DFT results

anatase TiO2, (110) surface, 6.7 Å thick layer; RPBE; IP: 6.38 eV [experiment: TiO2 (anatase, I41/amd): ionisation energy = 7.3 eV (valence band maximum relative to vacuum)]
Sb2Se2Te, sheet; PBE0@PBE; IP: 6.10 eV
ordered Sn0.5Ge0.5O2 (space group No. 65), (010) surface, 13.1 Å thick layer; PBEsol; IP: 7.48 eV
ordered PbS0.5Se0.5 (space group No. 123), (110) surface, 6.0 Å thick layer; HSE06@PBE; IP: 4.63 eV
tetragonal GeO2, (100) surface, 6.6 Å thick layer; LDA; IP: 8.78 eV
InGaO3 (space group No. 161), (11-20) surface, 5.3 Å thick layer; PBE; IP: 6.82 eV
ordered CaCl1.5Br0.5 (space group No. 187), (11-20) surface, 4.7 Å thick layer; PBE0@PBE; IP: 8.07 eV
Cu2SnS3 (space group Cc), (010) surface, 5.7 Å film; HSE06; IP: 5.58 eV [experiment: Cu2SnS3 (Cc): ionisation energy = 5.18 eV (powder, photoemission yield spectroscopy)]